Computed values

Within B3PW91, ordered In0.6Al0.4As in I-4m2 is found to have a calculated energy band gap of 1.40 eV.
ScAgCuIn in F-43m (+1% biaxial strain in the (001) plane) was studied in HISS, where its calculated energy band gap equals 0.00 eV.
Within WC, GaTaO4 in Cmmm is found to have a calculated energy band gap of 1.98 eV. In experiments on GaTaO4 (P2/c), the band gap is 4.61 eV (powder, diffuse reflectance).
K2HfF4BrCl in Cm (at a pressure of 6 GPa) was studied in HSE06, where its calculated energy band gap equals 6.43 eV.
hafnon (HfSiO4) was studied in HSE06, where its calculated energy band gap equals 6.78 eV. In the lab, HfSiO4 (amorphous) shows a band gap of 6.0 eV.
Cd4SnGeO8 in C2/m (+1.5% biaxial strain in the (010) plane) was studied in HSE12, where its calculated energy band gap equals 2.33 eV.
TiZrSb in I4mm was studied in r2SCAN, where its calculated energy band gap equals 0.00 eV.
hexagonal CdSe (+1.5% uniaxial deformation along [11-20]) was studied in HSE06, where its calculated energy band gap equals 1.53 eV. As measured, CdSe (P63mc) has a band gap of 1.75 eV (n-type).